Computed values

Calculations on ordered PbS0.6Se0.4(11-20) (R-3m, #166) (8.5 Å film) with PBEsol yield an electron affinity χ of 3.5 eV.

Calculations on the (010) surface of demicheleite-(I) (BiSI) (Pnma) (4.2 Å film) with PBE yield an electron affinity χ of 3.7 eV. When BiSI (Pnma) is measured, the electron affinity is 4.3 eV (film, nanostructure, UPS ionisation energy minus optical gap).

Calculations on ordered Cs0.5Rb0.5I(11-20) (R-3m, #166) (10.8 Å film) with PBE yield an electron affinity χ of 1.8 eV.

Calculations on the (110) facet of orthorhombic tridymite (SiO2) (C2221, #20) (13.2 Å film) with PBE yield an electron affinity χ of 4.9 eV. As measured, SiO2 (amorphous) has an electron affinity of 0.9 eV (298 K).

Calculations on Li2AgAlN2(100) (Pmn21, #31) (6.4 Å film) with HSE06@PBE (remark: doubtful: the cells may differ in a second way, such as a distortion that only some of them made, so their differences needn't come from the stated change) yield an electron affinity χ of 1.7 eV.

Calculations on an ultrathin sheet of InTe (R3m, #160) (2 layers) with vdW-DF yield an electron affinity χ of 4.5 eV.

Calculations on zinc-blende HfC(110) (7.1 Å film) with revTPSS yield an electron affinity χ of 2.9 eV.

Calculations on CsKO(110) (F-43m, #216) (4.7 Å film) with HSE06@PBE yield an electron affinity χ of 1.1 eV.

Calculations on an ultrathin sheet of Pt2PBr (R3m, #160) (1 layer) with PBE+rVV10L (remark: doubtful) yield an electron affinity χ of 5.0 eV.

Calculations on 3C-SiC(110) (F-43m, #216) (9.3 Å film, hydrogen-capped) with LDA yield an electron affinity χ of 3.3 eV.

Calculations on BaMg2P2(11-20) (P-3m1, #164) (13.2 Å film) with PBE0@PBE yield an electron affinity χ of 2.1 eV.

With r2SCAN+rVV10, we obtain for an ultrathin sheet of ordered HfS1.5Se0.5 (Cm, #8) (1 layer) an electron affinity χ of 5.1 eV.

With LDA, we obtain for zinc-blende GaSb(110) (F-43m, #216) (4.3 Å film) an electron affinity χ of 4.1 eV. In experiments on it, the electron affinity is 4.06 eV (single crystal, (110) face, photoelectric threshold minus gap).

Calculations on cristobalite-type GeO2(001) (P41212, #92) (10.8 Å film) with vdW-DF yield an electron affinity χ of 5.7 eV.

Calculations on ordered Hg0.5Zn0.5S0.5Se0.5(11-20) (P3m1, #156) (8.0 Å film) with rSCAN yield an electron affinity χ of 4.3 eV.

Calculations on InGa2AsSb2(11-20) (P3m1, #156) (4.3 Å film) with PBEsol yield an electron affinity χ of 3.8 eV.

With PBE, we obtain for the (11-20) surface of CdSiCTe (P3m1) (5.8 Å film) an electron affinity χ of 4.3 eV.

Calculations on a (110)-oriented film of ScN (about 10 Å thick) with revPBE yield an electron affinity χ of 2.4 eV.

With revTPSS, we obtain for Cd2PI(11-20) (P3m1, #156) (8.7 Å film) an electron affinity χ of 3.7 eV.

Calculations on an ultrathin sheet of ordered Sn0.5Ge0.5Se (Pmc21, #26) (2 layers) with rev-vdW-DF2 (remark: doubtful) yield an electron affinity χ of 4.2 eV.

Calculations on a (001)-oriented film of Ba2SnO4 (about 13 Å thick) with rev-vdW-DF2 yield an electron affinity χ of 1.7 eV.

With PBEsol+D3(BJ), we obtain for an ultrathin sheet of Al4Ga2Te3Se3 (remark: doubtful) an electron affinity χ of 3.6 eV.

With HSE06@PBE, we obtain for an ultrathin sheet of PbCdBr4 (P2/m, #10) (2 layers) an electron affinity χ of 3.7 eV.

With LDA+U, we obtain for Na2LiCo3O6(100) (C2/m, #12) (18.9 Å film) an electron affinity χ of 2.6 eV.

Calculations on a (110) film of InP (about 12 Å thick, with N for the outermost P) with PBE yield an electron affinity χ of 4.5 eV.

With PBE, we obtain for Y2O3(0001) (R-3c, #167) (10.1 Å film) an electron affinity χ of 1.2 eV. In the lab, Y2O3 (Ia-3) shows an electron affinity of 1.84 eV.

Calculations on ordered MgS0.5Se0.5(11-20) (P3m1, #156) (12.5 Å film) with PBE yield an electron affinity χ of 3.3 eV.

Calculations on CuPt-ordered Ga0.5Al0.5As(11-20) (R3m, #160) (4.1 Å film) with LDA yield an electron affinity χ of 4.0 eV.

With LDA, we obtain for a sheet of Ga2SeS (P3m1) (1 layer) (remark: doubtful) an electron affinity χ of 4.1 eV.

With PBE+D3, we obtain for a sheet of Sb4Se3Te3 (remark: doubtful) an electron affinity χ of 4.4 eV.

With rev-vdW-DF2, we obtain for an ultrathin sheet of Ga3Se2S (Cm, #8) (2 layers) (remark: doubtful) an electron affinity χ of 4.4 eV.

With PBE, we obtain for the (001) facet of C2/c clinoferrosilite (FeSiO3) (7.5 Å film) an electron affinity χ of 4.7 eV.